Simulation summary

[PBEsol0] LiAg₂SbSe₄ [I4̄, tetragonal], cadmium at the silver position (site 2 of 2), 1 in 8: net magnetic moment of the simulation cell (spin only) = 1 μB, maximum site-projected spin moment = 0.049 μB
[HSE06] KMnVF6 [P312], (11-20) surface, 8.2 Å film: E_vac − E_CBM = 3.37 eV
[HSE06] alpha-V₂O₅ (100), 5.3 Å film: calculated E_g^dir = 4.395 eV [lab value: bulk V2O5 (Pmmn): smallest direct gap = 2.3 eV (powder, diffuse reflectance)]
[HSE06] lanthanum bismuth oxide (La₂BiO₂) [I4/mmm, tetragonal], tin at the bismuth position, 1 in 5: substitution energy = 0.74 eV
[r2SCAN+D3(BJ)] ZrS₂I₂, selenium at the iodine position in a sheet, 1 in 12 (remark: doubtful: it includes the strain energy of another functional's geometry): substitution energy = 1.59 eV
[HISS] intermetallic CaPtGa (112̄0) [P6̄m2, hexagonal], 6.4 Å film: calculated band gap E_g = 0.00 eV
[r2SCAN+SOC] La₄Ge₂As [I4̄2d, tetragonal], antimony at the arsenic position, 1 in 4 (remark: doubtful: it includes the strain energy of another functional's geometry): substitution energy = 0.58 eV
[r2SCAN+D3(BJ)-ATM] Ag2CdZn3Ga2S8 [P1], Cl substituting for S (site 2 of 8), 1 in 16: substitution energy = 1.32 eV
[MACE-MPA-0 (machine-learned potential)] scandium thallium indium selenide (Sc₄TlIn₃Se₈) [R3̄m, rhombohedral]: bulk modulus K = 36 GPa
[SevenNet-l3i5 (machine-learned potential)] SnGe₃Si [Cm, monoclinic], nitrogen at the germanium position (site 1 of 6), 1 in 18: substitution energy = 0.77 eV
[r2SCAN] iridium platinum germanide (Ir₃PtGe₄) [Pm, monoclinic], neutral germanium self-interstitial, 32-atom cell, from the pure elements: defect formation energy = 3.21 eV
[HSE06] In5GaAs3Sb3 [Cm], neutral Ga interstitial, 36-atom cell, from the pure elements (remark: doubtful: it includes the strain energy of another functional's geometry): defect formation energy = 1.66 eV
[r2SCAN-L] intermetallic CaPdPtAu₄ [I4̄m2, tetragonal]: D(E) averaged from about 0.4 eV below to about 0.4 eV above E_F = 0.400 states/eV per atom, E_mix (ref. CaPd₂Au₄ and CaPt₂Au₄, both I4/mmm) = -1.247 meV per atom
[PBEsol] chromium tungsten molybdenum carbide (Cr₂WMoC₄) [Pmm2, orthorhombic], cobalt at the chromium position (site 2 of 2), 1 in 8: substitution energy = 1.68 eV
[optB88-vdW] BaZnSeS [P2/m]: calculated band gap E_g = 2.02 eV
[r2SCAN] FeSbSe [P21/c], (001) surface, 11.3 Å film (remark: doubtful): specific surface energy = 0.61 J/m2
[r2SCAN+D3(BJ)] Mo₄S₅Se₂Te [Pm, monoclinic]: heat of formation = -0.88 eV atom⁻¹
[HSE06] intermetallic LaAg₂Al₂ (100) [I4/mmm, tetragonal], 6.7 Å film (remark: doubtful: it includes the strain energy of another functional's geometry): specific surface energy = 1.21 J/m2
[r2SCAN-L] scandium iridium rhodium boride (Sc₂Ir₃Rh₃B₄) [P2/m, monoclinic]: D(E) averaged from about 0.4 eV below to about 0.4 eV above E_F = 0.406 states/eV per atom
[OFR2] SrHf2N3 [Immm], neutral Hf interstitial, 30-atom cell, from the pure elements (remark: doubtful: it includes the strain energy of another functional's geometry): defect formation energy = 5.48 eV
[HSE06] hafnium rhodium carbide (Hf₂Rh₆C) [Fm3̄m, cubic], (111) surface, 13.7 Å film (remark: doubtful: it includes the strain energy of another functional's geometry): specific surface energy = 2.51 J/m2
[PBEsol] NaAgIn2Te4 [I-42m], (100) surface, 12.8 Å film: E_vac − E_CBM = 4.22 eV
[r2SCAN] Al₂PAs [R3, rhombohedral], germanium at the aluminum position (site 3 of 4), 1 in 16: net magnetic moment of the simulation cell (spin only) = 1 μB, maximum site-projected spin moment = 0.114 μB
[PBEsol+D3(BJ)] rubidium copper iodide (RbCu₂I₃) [Pnma, orthorhombic], (100) surface, 13.9 Å film: calculated E_g^dir = 2.091 eV
[MACE-MPA-0 (machine-learned potential)] Cd₄SeS₃ [Amm2, orthorhombic]: Debye temperature (elastic) = 180.4 K
[PBEsol] intermetallic SrPt₃ [R3̄m, rhombohedral], neutral strontium vacancy (20-fold site), 36-atom cell, Pt-rich: defect formation energy = 1.71 eV
[PBEsol] TiC2O6 [P21/c], B substituting for C, 25% B: net magnetic moment of the simulation cell (spin only) = 1 μB, maximum site-projected spin moment = 0.194 μB
[vdW-DF2] Sr2IrPt3Ge4 [C222], La substituting for Sr, 1 in 6: D(E) averaged from about 0.4 eV below to about 0.4 eV above E_F = 0.476 states/eV per atom
[r2SCAN+D3(BJ)] CuSe₂Cl [P2₁/c, monoclinic], free-standing 2D crystal, 2 layers: valence band maximum below the vacuum level = 5.70 eV
[HSE06] PdSe₂O₅ [C2/c, monoclinic], indium at the selenium position, 1 in 8 (remark: doubtful): calculated largest gap near E_F = 1.504 eV
[SevenNet-0 (machine-learned potential)] intermetallic SrPtCuAl₅ [Imm2, orthorhombic]: lowest zone-centre optic mode frequency (negative when imaginary) = 57.18 cm^-1
[HSE06] intermetallic MgRhCuSn (110) [F4̄3m, cubic], 4.4 Å film (remark: doubtful: it includes the strain energy of another functional's geometry): specific surface energy = 0.96 J/m2